CsBe2BO3F2 (space group R32)
functional: mBJ
calculated electronic band gap: 9.4 eV
lab value: optical gap 8.23 eV (UV absorption edge)